| Compound | Symmetry | Case | Method | Remark | Result | experimental value |
|---|---|---|---|---|---|---|
| ZnAs2 | P21/c | - | AM05 | - | enthalpy of formation -0.12 eV per atom | formation enthalpy = -73.61 kJ/mol (emf of a molten-salt cell) |
| orthorhombic MnO₃Tb | Pnma | - | vdW-DF-cx | without LO-TO splitting | highest optical phonon frequency at Γ 633 cm⁻¹ | highest zone-centre phonon = 612.2 cm⁻¹ (powder, polarized micro-Raman at room temperature) |
| cubic RuSe₂ | - | - | OFR2 | - | calculated electronic band gap 0.27 eV | optical gap = 1.0 eV (300 K, direct) |
| triclinic CuO₄W | P-1 | - | HSE06, corrected for spin-orbit coupling | - | calculated electronic band gap 3.56 eV | band gap = 2.25 eV |
| zircon LuO₄V | - | - | PBE+U | - | volume per atom 13.1 Å3/atom | volume = 12.80 Å³/atom (298 K, diffraction) |
| tetragonal BiIO | - | - | HSE06+D3 | - | volume per atom 23.2 Å3/atom | volume = 24.34 Å³/atom (295 K, diffraction) |
| cubic Laves phase Mo₂Zr | - | - | r²SCANh | - | elastic constant C33 277 GPa; elastic constant C44 72.2 GPa; elastic constant C66 72.2 GPa | - |
| orthorhombic LuPrSe₃ | Cmcm | structure from r2SCAN with the rVV10 vdW correction | mBJ | 4f levels left out | calculated direct gap Eg^dir 1.48 eV | - |
| orthorhombic CdCsDySe₃ | Cmcm | structure from r2SCAN with the rVV10 vdW correction | CAM-B3LYP | 4f levels left out | calculated direct gap Eg^dir 5.70 eV | band gap = 2.57 eV (single crystal, (010) face) |
| stannite CdCu₂Se₄Sn | I-42m | - | LAK | - | calculated electronic band gap 0.00 eV | band gap = 0.89 eV (tetragonal) |
| orthorhombic CaN₂Si | Pbca | at the r2SCAN geometry | mTASK | - | calculated direct gap Eg^dir 5.37 eV | optical gap = 4.16 eV (orthorhombic, approximate value, diffuse reflection spectrum) |
| cubic BaO₃Sn | Pm-3m | - | DFT-r2SCAN | of the electrons alone, at long wavelengths | refractive index (RI) 2.08 | refractive index = 2.2 (cubic perovskite, single crystal, at 400 nm) |
| orthorhombic CsHO | Cmc2₁ | - | r²SCAN+D4 | - | enthalpy of formation -1.43 eV per atom | CsHO (Cmcm): formation enthalpy = -404.7 kJ/mol (298 K) |
| tetragonal I₄STl₆ | P4/mnc | - | HSE06, corrected for spin-orbit coupling | - | calculated direct gap Eg^dir 2.10 eV | band gap = 2.1 eV |
| cubic CoP₃ | Im-3 | - | DFT-PBE | - | elastic constant C33 316 GPa; elastic constant C44 112 GPa; elastic constant C66 112 GPa | - |
| hexagonal Fe₂O₉Se₃ | P6₃/m | - | revPBE+D3 | D3 may have made this false | calculated electronic band gap 1.20 eV | - |